CaF2-type platinum dialuminide was studied in r2SCAN (remark: doubtful: it includes the strain energy of another functional's geometry), where its formation energy equals -0.95 eV/atom. In experiments on it, the formation enthalpy is -252 kJ/mol (quoted from the de Boer and Pretorius compilations). tetragonal AlIn2Sb3 (I-4m2, #119) was studied in r2SCAN, where its formation energy equals -0.23 eV/atom. Within PBE, rhombohedral Al2GaO6Sc (R3, #146) is found to have a formation energy of -2.77 eV/atom. rhombohedral GaInS3 (R3c, #161) was studied in LDA, where its formation energy equals -0.68 eV/atom. cubic AlCuGa (F-43m, #216) was studied in PET-OMat-S (machine-learned potential), where its formation energy equals -0.14 eV/atom. Fe5Ni3B4 (Pm) was studied in r2SCAN (remark: doubtful: it includes the strain energy of another functional's geometry), where its formation energy equals -0.22 eV/atom. Within PBEsol, tetragonal ordered Cs0.5Li0.5Br0.5Cl0.5 (P4/nmm, #129) is found to have a formation energy of -1.86 eV/atom. Within PBE, 15R-zinc monosulfide is found to have a formation energy of -0.80 eV/atom. Experimentally, ZnS (F-43m) has a formation enthalpy of -206 kJ/mol, or -1.07 eV/atom (298 K, thermochemical tables). Within PET-OMAD-S (machine-learned potential), ε-Cu3Sn (Pmmn) is found to have a formation energy of -0.02 eV/atom. As measured, it has a formation enthalpy of -0.085 eV/atom (orthorhombic Cu3Ti type). trigonal C3HfNbTa (P3m1, #156) was studied in PBE (remark: doubtful: it includes the strain energy of another functional's geometry), where its formation energy equals -0.80 eV/atom. Within PBEsol, rhombohedral Ba2MoO8SrTi (R3m, #160) is found to have a formation energy of -2.80 eV/atom. Within SevenNet-0 (machine-learned potential), ReSTe (F-43m) is found to have a formation energy of -0.41 eV/atom.